ZrNbMn2 in P4/mmm / r²SCAN / lowest optical phonon at the zone centre (negative if imaginary): 107.7 cm⁻¹
In2Al2AsBi3 in R3m, no. 160 / PET-MAD-S 1.6 (machine-learned potential) / shear modulus (Hill average): 22.37 GPa / Young's modulus (Hill average): 57.43 GPa / elastic constant C11: 78.08 GPa / elastic constant C12: 29.28 GPa / elastic constant C13: 24.60 GPa / elastic constant C33: 84.58 GPa
Zn3Ta in P-6m2, no. 187 / GGA-PBEsol / volume: 15.2 Å³ per atom
two-layer pseudowollastonite (CaSiO3) / GGA-PBEsol (remark: without LO-TO splitting) / highest zone-center phonon: 1143 cm⁻¹
BeCs4As2 in R-3m, no. 166 / r²SCAN / volume: 43.5 Å³ per atom
Hg4SSe2Te in P3m1, no. 156 / Stillinger-Weber (force field) / volume: 28.6 Å³ per atom
W5Ru3 in Cmmm / SCAN / volume: 14.7 Å³ per atom
NiFe2W in P4/mmm, no. 123, at 5 GPa / WC / density of states within about 0.2 eV of the Fermi level: 0.762 states/eV per atom / mean Fermi velocity: 2.789 10⁵ m/s / spin polarisation near the Fermi level: -41.18 % / largest spin moment on one atom: 1.065 μB
V2Sn2CGe3 in Pmm2, no. 25 / r²SCAN (remark: doubtful: it relaxed to a cell whose proportions differ from the given one's by over 8%) / lowest optical phonon at the zone centre (negative if imaginary): -61.45 cm⁻¹
Cd4BeMgSe2Te4 in C2, no. 5 / PET-OMAD-S+D3(BJ) (machine-learned potential) / bulk modulus: 50 GPa
PdPt5Ag2 in Immm, +0.8% uniaxial strain along [001] / WC / density of states within about 0.2 eV of the Fermi level: 0.968 states/eV per atom
SnNi5 in Cmmm, no. 65 / GGA-PBEsol / volume: 11.7 Å³ per atom
Mg4SbAs7 in P1, no. 1 / WC / energy of mixing from MgSb2 and MgAs2 in the Pna21 structure: 5.744 meV/atom
AlHg3La in I4mm, no. 107, -0.5% biaxial strain in the (001) plane / r2SCAN+SOC / volume: 23.7 Å³ per atom
Sc2S3 in R-3c, no. 167, -0.8% biaxial strain in the (11-20) plane / GGA-PBEsol / lowest optical phonon at the zone centre (negative if imaginary): 104.8 cm⁻¹ / mean electronic relative permittivity: 8.805 / long-wavelength refractive index (mean over directions): 2.967
Pb4AgAu in P4/mmm, no. 123 / HSE / lowest optical phonon at the zone centre (negative if imaginary): 26.87 cm⁻¹
Nb2NiO6 in C2/m, no. 12 / r²SCAN (remark: doubtful) / hole mass (harmonic mean over directions): 1.385 m_e
Li2O in P42/mnm, no. 136 / LDA / calculated smallest direct gap: 3.477 eV
K2CdGeSe4 in I-42m / r²SCAN / volume: 27.8 Å³ per atom
GaBNAs in P-6m2 / HSE06+D3(BJ) / calculated smallest direct gap: 0.621 eV
InB4NSb4 in R3m, no. 160 / GGA-PBEsol / lowest optical phonon at the zone centre (negative if imaginary): 47.44 cm⁻¹
GaInCdTe4 in I-4, no. 82 / r²SCAN / elastic Debye temperature: 173.6 K
cubic CdSe in F-43m, no. 216, +3% uniaxial strain along [110] / SevenNet-l3i5 (machine-learned potential) / volume: 30.2 Å³ per atom; vs measured: unstrained CdSe (P63mc): volume 28.05 Å³/atom (diffraction)
Nb2Mo2CN3 in P3m1 / r²SCAN / density of states within about 0.2 eV of the Fermi level: 0.262 states/eV per atom